DFT results

PBEsol run on K2HgO2 (I4/mmm) finished: lattice constant a = 3.892 Å, lattice constant c = 13.95 Å; vs expt.: a = 3.928, c = 13.88 Å (diffraction)
rigid-ion Morse (force field) run on ordered Sn0.5Si0.5O2 (I4_1md) finished: volume = 10.2 Å³/atom
LDA run on ZrGeTe4 (Cmc21), (110) surface, 7.7 Å film (remark: doubtful: it includes the strain energy of another functional's geometry) finished: surface energy = 0.67 J/m2
PBE run on Te (P3_121) finished: lattice constant a = 4.569 Å, lattice constant c = 5.894 Å; vs expt.: a = 4.457, c = 5.929 Å (hexagonal (A8), 293 K)
PBEsol run on (11-20)-oriented Li2TaNbO6 surface (R-3), 10.4 Å film (remark: doubtful: the cells may differ in a second way, such as a distortion that only some of them made, so their differences needn't come from the stated change) finished: electron affinity = 3.70 eV
SevenNet-l3i5 (machine-learned potential) run on FePt2Ni4 (R-3m) finished: bulk modulus = 248 GPa
r2SCAN run on PtAu (P4/mmm), neutral v_Pt center, 32-atom cell, Pt-rich finished: defect formation energy = 0.54 eV
PBE run on KInSe2 (I-42d) finished: mean electronic relative permittivity = 5.179, long-wavelength refractive index (mean over directions) = 2.276
PBEsol run on LaY (P3m1) finished: density of states within about 0.4 eV of the Fermi level = 1.580 states/eV per atom
r2SCAN run on Ti2PtNiSi2 (Pmn21), Ag substituting for Pt, 1 in 4 finished: density of states within about 0.4 eV of the Fermi level = 0.497 states/eV per atom
PBE+D3(BJ) run on BiInSe2Te (R3m), sheet, 1 layer finished: cleavage energy = 0.40 J/m2
LDA run on ordered Sn0.25Ge0.125Si0.625 (Pm), neutral Cu_i center, 32-atom cell, from the pure elements finished: defect formation energy = 1.18 eV
r²SCAN+D3(BJ) run on Cd2SbPS6, sheet (remark: doubtful) finished: electron affinity = 4.48 eV
PBE run on SnGe3Si2N8 (Pm) (remark: doubtful) finished: hole mass (harmonic mean over directions) = 1.850 m_e
r2SCAN run on MgCuO2 (Amm2) finished: volume = 10.8 Å³/atom
HSE06@PBE run on MgZn3O4 (Pm-3m), neutral O vacancy (next to 2 Mg and 4 Zn), 32-atom cell finished: calculated widest gap near the Fermi level = 2.187 eV, calculated gap between filled and empty levels = 2.187 eV; vs expt.: MgZn3O4 (alloy, P63mc): band gap = 3.83 eV (film, optical absorption)
r2SCAN run on ordered Ge0.4Si0.6 (R3m), neutral v_Si center (site 5 of 6), 40-atom cell, Si-rich (remark: doubtful: it includes the strain energy of another functional's geometry) finished: defect formation energy = 2.82 eV
PBEsol run on PbGe7 (Pmm2), neutral Pb_Ge center (site 4 of 5), 32-atom cell finished: density of states within about 0.4 eV of the Fermi level = 0.119 states/eV per atom
PBEsol run on HfZr3NbN5 (Cm), neutral v_N center (next to 1 Hf and 5 Zr), 30-atom cell, from the pure elements finished: defect formation energy = 3.60 eV
LDA run on CdPSe3 (R-3) finished: mean electron mass = 0.16 m_e
PBEsol run on (110)-oriented δ-TiH2 surface (Fm-3m), 7.7 Å film finished: density of states within about 0.2 eV of the Fermi level = 0.487 states/eV per atom
PBEsol run on (110)-oriented thortveitite-type Mg2As2O7 surface, 15.3 Å film finished: electron affinity = 4.19 eV
PBEsol run on CsKAgBiI2Br4 (I-4m2) finished: density = 4.748 g/cm³, mean distance to the nearest neighbour = 3.033 Å, lattice constant a = 7.923 Å, lattice constant c = 11.84 Å, mean distance from Br to its 2 nearest neighbours = 2.801 Å, mean distance from I to its 2 nearest neighbours = 2.959 Å
PBE+D3(BJ) run on VSnS4 (C2/m) finished: energy of formation = -0.64 eV/atom